HSEsol run on CsRbHOCl(010) surface (Cm), 6.5 Å film finished: theoretical minimum vertical band gap = 3.906 eV
DFT (r2SCAN) run on Ga2Te5(101) surface (I4/m), 5.1 Å film finished: theoretical minimum vertical band gap = 1.319 eV; vs measured: Ga2Te5 (I4/m): smallest direct gap = 1.36 eV (film, optical absorption corrected for scattering)
DFT-LDA run on Ca2MgO3 (Immm) finished: theoretical minimum vertical band gap = 4.153 eV
mTASK run on RaGa2Br6 (R3), atomically thin sheet, 1 layer finished: theoretical minimum vertical band gap = 4.896 eV
DFT (PBEsol) run on KRhTe2(11-20) surface (R3m), 8.2 Å film finished: theoretical minimum vertical band gap = 0.288 eV
hybrid DFT (HSE06) run on KNaGe2As2, film with its surfaces parallel to the (11-20) planes, about 8 Å thick, with Li for the outermost Na (remark: doubtful: the cells may differ in a second way, such as a distortion that only some of them made, so their differences needn't come from the stated change) finished: theoretical minimum vertical band gap = 1.438 eV
HSE06+D3 run on HfZr2S6 (P-31m), atomically thin sheet, 1 layer finished: theoretical minimum vertical band gap = 2.566 eV
TM run on CdSnZnO3(010) surface (P21/m), 6.6 Å film (remark: doubtful) finished: theoretical minimum vertical band gap = 1.154 eV
r2SCAN+D3(BJ)+SOC run on CuAlTe2 (Pm) finished: theoretical minimum vertical band gap = 1.012 eV; vs measured: CuAlTe2 (I-42d): band gap = 2.06 eV (approximate)
HISS run on Cs2TlVSe4(100) surface (I-42m), 12.7 Å film finished: theoretical minimum vertical band gap = 2.723 eV
DFT-LDA run on YAgOSe(11-20) surface (R-3m), 9.9 Å film finished: theoretical minimum vertical band gap = 0.993 eV
hybrid DFT (HSE06) run on K2NaGaAs2, film with its surfaces parallel to the (010) planes, about 7 Å thick, with Cs for the outermost K finished: theoretical minimum vertical band gap = 0.939 eV
HISS run on CaWO4 (I41/amd) finished: theoretical minimum vertical band gap = 6.920 eV
r2SCAN+D3(BJ) run on Pt2STe3 (C2/m), atomically thin sheet, 2 layers (remark: doubtful: the gap is so narrow that the bands may be crossed or inverted) finished: theoretical minimum vertical band gap = 0.635 eV
r2SCAN+rVV10 run on ZrP2O7 (Pnnm), (001) surface, 5.4 Å film finished: theoretical minimum vertical band gap = 4.176 eV
SCAN run on β-CuI (P-3m1), atomically thin sheet, 2 layers finished: theoretical minimum vertical band gap = 2.210 eV; vs measured: bulk CuI (sphalerite, F-43m): band gap = 2.95 eV (298 K, direct)
hybrid DFT (HSE06) run on K2UO4(001) surface (I4/mmm), 19.8 Å film finished: theoretical minimum vertical band gap = 4.105 eV
hybrid DFT (HSE06) run on CdZnS2(110) surface (Pna21), 10.3 Å film finished: theoretical minimum vertical band gap = 2.663 eV
hybrid DFT (HSE06) run on RhAsS (P213) finished: theoretical minimum vertical band gap = 2.300 eV
DFT (PBEsol) run on BaPdO3(100) surface (C2/m), 9.7 Å film finished: theoretical minimum vertical band gap = 1.766 eV
hybrid DFT (HSE06) run on Hg4ZnSe2Te3(11-20) surface (R3m), 6.6 Å film finished: theoretical minimum vertical band gap = 1.553 eV
DFT (r2SCAN) run on Rb3BAs2(110) surface (C2/c), 19.5 Å film finished: theoretical minimum vertical band gap = 1.707 eV
HSE12 run on stannite-type Cu2HgSiTe4(100) surface, 12.2 Å film finished: theoretical minimum vertical band gap = 0.799 eV
DFT (PBEsol) run on InGaNAs(010) surface (Cm), 7.4 Å film finished: theoretical minimum vertical band gap = 0.324 eV